Computed values

orthorhombic ZrGeTe4 (Cmc2_1), geometry: r2SCAN-rVV10 | G0W0 from r2SCAN | theoretical band gap E_g: 0.81 eV; vs measured: band gap 0.5 eV (photoresponse onset)
monoclinic Rb5Li6B11O22 (C2), r2SCAN-optimized structure | B3LYP | theoretical band gap E_g: 6.39 eV
B1 silver(I) chloride | DFT-PBEsol | theoretical band gap E_g: 0.72 eV; vs measured: band gap 3.2 eV (rock-salt, 300 K, indirect)
monoclinic TlAsSe2 (P2_1/c), geometry: r2SCAN-rVV10 | r2SCANh | theoretical band gap E_g: 1.57 eV
Zn2MoO4(TeO3) (P21), on the r2SCAN structure | G0W0 from r2SCAN | theoretical band gap E_g: 5.78 eV
zinc-blende ZnS (F-43m) | vdW-DF2 | theoretical band gap E_g: 1.53 eV; vs measured: band gap 3.6 eV (sphalerite)
wurtz-stannite AgCd2GaS4, r2SCAN-optimized structure | DFT-HSE06 | theoretical band gap E_g: 2.22 eV; vs measured: band gap 2.28 eV (single crystal, 297 K, optical absorption edge)
tetragonal thorium oxysulfide (ThOS) (P4/nmm), r2SCAN-optimized structure | B3LYP | theoretical band gap E_g: 2.61 eV; vs measured: band gap 2.22 eV (single crystal, single-crystal optical absorption)
rutile MnF2 (P42/mnm), on the r2SCAN+U structure | GLLB-SC | theoretical band gap E_g: 6.76 eV; vs measured: band gap 9.0 eV (rutile)
blue vitriol (CuSO4·5H2O) | r2SCAN0 | theoretical band gap E_g: 6.02 eV
cubic Sn2Ta2O7 (Fd-3m) | HSEsol | theoretical band gap E_g: 2.29 eV
ZrO2 (P42/nmc) | r2SCAN0 | theoretical band gap E_g: 6.92 eV; vs measured: band gap 5.8 eV (tetragonal)
CeOs4P12 (Im-3) | B3LYP | theoretical band gap E_g: 0.35 eV; vs measured: optical gap 0.3 eV (filled skutterudite, optical)
cubic NaBa4Sb3O12 (Im-3m) | PBE0 | theoretical band gap E_g: 4.44 eV
benitoite-type BaTiSi3O9 | HSE06+D3 | theoretical band gap E_g: 5.18 eV
hexagonal lithium iodate (LiIO3) (P6_3) | DFT-r2SCAN | theoretical band gap E_g: 4.27 eV; vs measured: band gap 4.37 eV (room-temperature experimental gap)
monoclinic bismuth iron molybdate (Bi3FeMo2O12) (C2/c) | PBE0 | theoretical band gap E_g: 4.38 eV
hexagonal lanthana | DFT-r2SCAN | theoretical band gap E_g: 4.23 eV; vs measured: band gap 5.4 eV (single crystal, optical absorption edge)
trigonal calcium iodide (CaI2) (P-3m1), geometry: r2SCAN-rVV10 | G0W0 from r2SCAN | theoretical band gap E_g: 6.08 eV; vs measured: band gap 6.0 eV
CsYHgSe3 (Cmcm) | HSE06+D3 | theoretical band gap E_g: 2.41 eV; vs measured: band gap 2.54 eV (single crystal, (001) face, single-crystal optical absorption)
cubic europium(II,III) sulfide (Eu3S4) (I-43d) | DFT-HSE06 | theoretical band gap E_g: 0.00 eV; vs measured: optical gap 1.7 eV (Th3P4 type, optical absorption edge)
monoclinic Pb3Bi(PO4)3 (Cc), r2SCAN-optimized structure | r2SCAN with spin-orbit coupling | theoretical band gap E_g: 3.41 eV
rutile chromium dioxide (P4_2/mnm) | MS2 | theoretical band gap E_g: 0.00 eV
weissbergite (thallium antimony sulfide) (P-1) | MS2 | theoretical band gap E_g: 1.52 eV; vs measured: band gap 1.54 eV (300 K, indirect, electroabsorption)
orthorhombic K2AgVS4 (Fddd), geometry: r2SCAN-rVV10 | r2SCANh | theoretical band gap E_g: 2.20 eV
2H-tin(IV) sulfide, geometry: r2SCAN-rVV10 | G0W0 from r2SCAN, plus r2SCAN's shift by spin-orbit coupling | theoretical band gap E_g: 2.59 eV; vs measured: band gap 2.25 eV (2H polytype, hexagonal layered, single crystal, 300 K, FTIR optical absorption)
orthorhombic barium nickel fluoride (BaNiF4) (Cmc2_1) | r2SCAN0 | theoretical band gap E_g: 8.23 eV
β-silver(I) iodide | r2SCANh | theoretical band gap E_g: 2.51 eV; vs measured: band gap 2.8 eV (wurtzite, 300 K)
Ag5IO6 (R-3c), on the r2SCAN structure | G0W0 from r2SCAN | theoretical band gap E_g: 1.13 eV; vs measured: band gap 1.4 eV (optical)
BaCuTeF (P4/nmm) | AM05 | theoretical band gap E_g: 0.89 eV; vs measured: band gap 2.3 eV (P4/nmm, 298 K, bulk)
rutile-type ruthenium(IV) oxide | revTPSS | theoretical band gap E_g: 0.00 eV; vs measured: band gap 0 eV (rutile, metallic, no gap)
KY(TeO3)2 (Pnma), on the r2SCAN structure | DFT-HSE06 | theoretical band gap E_g: 4.24 eV